{"formula": "HfZr3Pd2", "sg": "P4mm", "case": "at 4 GPa", "xc": "LDA", "D(E) averaged from about 0.2 eV below to about 0.2 eV above E_F [states/eV per atom]": 0.642}
{"formula": "PtAl5", "sg": "#164", "xc": "GGA-PBEsol", "D(E) averaged from about 0.2 eV below to about 0.2 eV above E_F [states/eV per atom]": 0.393, "direction-averaged Drude plasma frequency [eV]": 7.700, "in-plane Drude plasma frequency [eV]": 7.481, "intraband plasma frequency ω_p (E ∥ c) [eV]": 8.119, "direction-averaged ρλ [10⁻¹⁶ Ω m²]": 8.888, "basal-plane ρλ [10⁻¹⁶ Ω m²]": 9.606}
{"formula": "AgTaSe3", "sg": "Cmcm", "case": "on the lattice of AgTaS3", "xc": "BLYP", "D(E) averaged from about 0.2 eV below to about 0.2 eV above E_F [states/eV per atom]": 0.093}
{"formula": "Li2Ga", "sg": "#63", "case": "-1% [010] uniaxial strain", "xc": "GGA-PBEsol", "D(E) averaged from about 0.2 eV below to about 0.2 eV above E_F [states/eV per atom]": 0.235, "strain energy [meV per atom]": 0.198, "uniaxial stress (+ tensile, − compressive) [GPa]": -0.494}
{"formula": "Co4CuAgAl2", "sg": "#65", "xc": "optB88-vdW", "D(E) averaged from about 0.2 eV below to about 0.2 eV above E_F [states/eV per atom]": 1.249, "degree of spin polarisation around E_F [%]": -72.52, "maximum local spin moment [μB]": 1.006}
{"formula": "hexagonal Mn3Sn", "xc": "r²SCAN", "D(E) averaged from about 0.2 eV below to about 0.2 eV above E_F [states/eV per atom]": 0.790, "degree of spin polarisation around E_F [%]": -52.90, "maximum local spin moment [μB]": 3.831, "lab value": "ordered moment 3 μB (hexagonal, AB-stacked breathing kagome, for Mn, neutron diffraction)"}
{"formula": "MgRh5", "sg": "#155", "xc": "GGA-PBEsol", "D(E) averaged from about 0.2 eV below to about 0.2 eV above E_F [states/eV per atom]": 1.423}
{"formula": "MoSi2-type Au2Al", "xc": "SOGGA", "D(E) averaged from about 0.2 eV below to about 0.2 eV above E_F [states/eV per atom]": 0.238, "average Fermi velocity [10⁵ m/s]": 11.46}
{"formula": "ordered W0.5Mo0.5Pt2", "sg": "#123", "case": "+2.4% [001] uniaxial strain, lateral dimensions fixed", "xc": "HSE", "D(E) averaged from about 0.2 eV below to about 0.2 eV above E_F [states/eV per atom]": 0.525, "strain energy [meV per atom]": 10.69, "uniaxial stress (+ tensile, − compressive) [GPa]": 9.540}
{"formula": "VPd7", "sg": "I4/mmm", "case": "-1% uniaxial strain along [110]", "xc": "r²SCAN", "D(E) averaged from about 0.2 eV below to about 0.2 eV above E_F [states/eV per atom]": 0.897, "strain energy [meV per atom]": 1.098, "uniaxial stress (+ tensile, − compressive) [GPa]": -2.220}
{"formula": "LaMn2Si2", "sg": "#139", "xc": "LDA", "D(E) averaged from about 0.2 eV below to about 0.2 eV above E_F [states/eV per atom]": 0.646, "degree of spin polarisation around E_F [%]": -4.54, "maximum local spin moment [μB]": 1.614, "lab value": "ordered moment 2.74 μB (for Mn, 4.2 K, neutron powder diffraction)"}
{"formula": "BaAlZn2Ga2", "sg": "P-3m1", "xc": "optB88-vdW", "remark": "doubtful", "D(E) averaged from about 0.2 eV below to about 0.2 eV above E_F [states/eV per atom]": 0.467}
{"formula": "Ti2PdAu", "sg": "#225", "xc": "TM", "D(E) averaged from about 0.2 eV below to about 0.2 eV above E_F [states/eV per atom]": 1.627, "average Fermi velocity [10⁵ m/s]": 2.817}
{"formula": "V5Zn", "sg": "#65", "case": "cell parameters taken from V5Au", "xc": "SOGGA11", "D(E) averaged from about 0.2 eV below to about 0.2 eV above E_F [states/eV per atom]": 1.310}
{"formula": "fluorite-type PtAl2", "case": "+3.38% [001]/[110] shear strain", "xc": "r2SCAN+rVV10", "D(E) averaged from about 0.2 eV below to about 0.2 eV above E_F [states/eV per atom]": 0.377, "average Fermi velocity [10⁵ m/s]": 10.26, "strain energy [meV per atom]": 3.039, "shear stress [GPa]": 1.610}
{"formula": "LaIrGe2Sn", "sg": "#107", "xc": "r2SCAN+rVV10", "D(E) averaged from about 0.2 eV below to about 0.2 eV above E_F [states/eV per atom]": 0.339}
{"formula": "cubic ReO3", "xc": "r²SCAN", "D(E) averaged from about 0.2 eV below to about 0.2 eV above E_F [states/eV per atom]": 0.209, "average Fermi velocity [10⁵ m/s]": 9.090, "direction-averaged Drude plasma frequency [eV]": 5.878, "direction-averaged ρλ [10⁻¹⁶ Ω m²]": 12.93, "lab value": "plasma energy 5.5 eV (by Drude analysis of optical data, on a bulk sample)"}
{"formula": "Nb4Ir", "sg": "#87", "xc": "LDA", "D(E) averaged from about 0.2 eV below to about 0.2 eV above E_F [states/eV per atom]": 0.631}
{"formula": "TaO2", "sg": "#164", "xc": "LDA", "D(E) averaged from about 0.2 eV below to about 0.2 eV above E_F [states/eV per atom]": 0.703, "average Fermi velocity [10⁵ m/s]": 3.134}
{"formula": "PtPdTe3S", "sg": "#156", "xc": "rev-vdW-DF2", "D(E) averaged from about 0.2 eV below to about 0.2 eV above E_F [states/eV per atom]": 0.504}
{"formula": "HfNbO4", "sg": "#119", "case": "at p = 16 GPa", "xc": "vdW-DF3-opt2", "D(E) averaged from about 0.2 eV below to about 0.2 eV above E_F [states/eV per atom]": 0.507}
{"formula": "NbMoNiAl", "sg": "#216", "xc": "SOGGA11", "D(E) averaged from about 0.2 eV below to about 0.2 eV above E_F [states/eV per atom]": 0.584, "average Fermi velocity [10⁵ m/s]": 2.260}
{"formula": "TiAlTa2C4", "sg": "P2/m", "xc": "r²SCAN", "D(E) averaged from about 0.2 eV below to about 0.2 eV above E_F [states/eV per atom]": 0.192}
{"formula": "Be2Ti", "sg": "#191", "xc": "HISS", "D(E) averaged from about 0.2 eV below to about 0.2 eV above E_F [states/eV per atom]": 0.394, "average Fermi velocity [10⁵ m/s]": 5.811}